How well do first-principles methods describe orthorhombic C2Cl6?

Volume
- calculated, r²SCAN+rVV10: 21.69 Å³/atom
- expt.: 22.18 Å³/atom (85 K, diffraction)
- expt.: 23.52 Å³/atom (296 K, diffraction)
- expt.: 22.25 Å³/atom (100 K, diffraction)